Calculations on hexagonal TiMoS₂Te₂ (P-6m2) (same cell size and shape as ZrMoS₂Te₂) with rev-vdW-DF2 yield a net spin moment of 0.04 Bohr magnetons per atom.
Calculations on orthorhombic BaAg₂HfSe₄ (I222) with DFT (PBEsol) yield a bulk elastic modulus of 36 GPa.
Calculations on orthorhombic MgGa₂Te₄ (Ama2) with AM05 (remark: doubtful: it includes the strain energy of another functional's geometry) yield a formation enthalpy of -0.41 eV per atom.
With WC, we obtain for rhombohedral CdInSbSe (R3m) a G_Hill of 17.56 GPa, an E_Hill of 46.81 GPa, an elastic modulus C11 of 74.81 GPa, an elastic modulus C12 of 35.05 GPa, an elastic modulus C13 of 30.59 GPa and an elastic modulus C33 of 77.61 GPa.
Calculations on CuSn2Sb3 (Cm) (+1% biaxial strain in the (001) plane) with DFT (r2SCAN) yield a computed energy gap of 0.00 eV.
Calculations on trigonal YAl₆BN₈ (P3m1) with PET-OMat-S (machine-learned potential) yield an elastic modulus C11 of -173.7 GPa, an elastic modulus C12 of 596.7 GPa, an elastic modulus C13 of 93.39 GPa, an elastic modulus C33 of 365.1 GPa and an elastic modulus C44 of -110.6 GPa.
Calculations on orthorhombic AgFeSnSe₄ (Imma) ((001) in-plane biaxial strain of +2%) with hybrid DFT (HSE06) yield a maximum site-projected spin moment of 1.393 μB.
With GLLB-SC, we obtain for cubic tin disulfide (SnS₂) (Fd-3m) (P = 1 GPa) a m_h* (harmonic average over directions) of 0.888 m₀.
With DFT (PBEsol), we obtain for trigonal Co₃CuInBi (P3m1) a volume per atom of 14.0 A^3/atom.
Calculations on triclinic C₆H₄F₄Br₂As₂ (P-1) with r²SCAN+D3(BJ) yield a volume per atom of 16.1 A^3/atom.
With MACE-MPA-0 (machine-learned potential), we obtain for Zr2WMo (P4mm) a bulk elastic modulus of 153 GPa.
Calculations on Ba5Mg (P-62m) with DFT (r2SCAN) yield a formation enthalpy of 0.07 eV per atom.
Calculations on rhombohedral sodium zinc fluoride (NaZnF₃) (R3c) with DFT (LDA) yield a bulk elastic modulus of 96 GPa. As measured, NaZnF3 (Pnma) has a bulk modulus of 64.98 GPa (powder, synchrotron X-ray diffraction in a diamond anvil cell).
With DFT (r2SCAN), we obtain for tetragonal LaNiCuSi₂ (P4/nmm) ((001) in-plane biaxial strain of +0.5%) a (001) out-of-plane strain of -0.461 %.
Calculations on tetragonal Pd₂Ga (I4/mcm) with PBEsol+SOC yield a density of states within about 0.2 eV of the Fermi energy of 0.392 states/eV per atom.
With PBEsol+SOC, we obtain for monoclinic Fe₃Pd₄ (C2/m) a density of states within about 0.2 eV of the Fermi energy of 0.851 states/eV per atom, a maximum site-projected spin moment of 2.981 μB and a highest atom-resolved orbital moment m_L in absolute value of 0.059 μB.